At the GGA-PBEsol level, a neutral rubidium vacancy defect in Rb₂MoAgCl₆ (#225) (30-atom host supercell) shows a computed largest energy gap near the Fermi level of 0.980 eV and a computed highest occupied to lowest unoccupied eigenvalue gap of 0.000 eV. According to GGA-PBEsol, gallium incorporated on the silicon sublattice in willemite-II silicon nitride (#220) (sublattice concentration 1/12) has a computed largest energy gap near the Fermi level of 3.762 eV and a computed highest occupied to lowest unoccupied eigenvalue gap of 0.000 eV. In experiments on undoped Si3N4 (amorphous), the band gap is 5.0 eV (approximate value). According to GGA-PBEsol, arsenic incorporated on the sulfur sublattice (site 2 of 2) in Cd₃SSe₂ (#146) (sublattice concentration 1/4) has a computed largest energy gap near the Fermi level of 0.466 eV and a computed highest occupied to lowest unoccupied eigenvalue gap of 0.000 eV. According to LDA, a neutral Al vacancy (site 2 of 3) in GaAl6BP8 (P-42m) (32-atom cell) (remark: doubtful: the moment doesn't fit the electron count, so bands are partly filled on this k-mesh) has a computed largest energy gap near the Fermi level of 0.636 eV and a computed highest occupied to lowest unoccupied eigenvalue gap of 0.000 eV. According to HSE06@PBE, SrSi₆N₈ (#44) has a computed largest energy gap near the Fermi level of 4.490 eV and a computed highest occupied to lowest unoccupied eigenvalue gap of 4.490 eV. Experimentally, SrSi6N8 (Imm2) has a band gap of 3.6 eV (powder, diffuse reflectance edge). According to rSCAN, Ge₂SiN₄ (#122) has a computed largest energy gap near the Fermi level of 3.186 eV and a computed highest occupied to lowest unoccupied eigenvalue gap of 3.186 eV. At the rVV10 level, neutral interstitial copper in SnPbGe₂Se₄ (#6) (32-atom host supercell) shows a computed largest energy gap near the Fermi level of 0.536 eV and a computed highest occupied to lowest unoccupied eigenvalue gap of 0.000 eV. According to HSE06@PBE, a neutral lead vacancy defect in matlockite PbFCl (24-atom host supercell) has a computed largest energy gap near the Fermi level of 3.534 eV. When undoped PbFCl (P4/nmm) is measured, the band gap is 5.2 eV (single crystal, reflection spectroscopy). According to HSE, Sc4Se3Te3 (P1) has a computed largest energy gap near the Fermi level of 1.497 eV and a computed highest occupied to lowest unoccupied eigenvalue gap of 1.497 eV. According to GGA-PBE, a neutral Ti vacancy in cubic SrTiO3 (Pm-3m) (40-atom cell) (remark: doubtful: the moment doesn't fit the electron count, so bands are partly filled on this k-mesh) has a computed largest energy gap near the Fermi level of 1.637 eV and a computed highest occupied to lowest unoccupied eigenvalue gap of 0.000 eV. Experimentally, undoped SrTiO3 (Pm-3m) has a band gap of 3.2 eV (powder, photoelectrochemical photocurrent spectrum). According to GGA-PBEsol, Sb substituting for Ti in ilmenite-type ZnTiO3 (R-3) (1 in 8) has a computed largest energy gap near the Fermi level of 2.510 eV and a computed highest occupied to lowest unoccupied eigenvalue gap of 0.000 eV. In experiments on undoped ZnTiO3 (R-3), the band gap is 3.1 eV. According to r²SCAN, a neutral lutetium antisite on the lanthanum site (site 1 of 2) in La₂YLuO₆ (#156) (30-atom host supercell) has a computed largest energy gap near the Fermi level of 4.261 eV and a computed highest occupied to lowest unoccupied eigenvalue gap of 4.261 eV.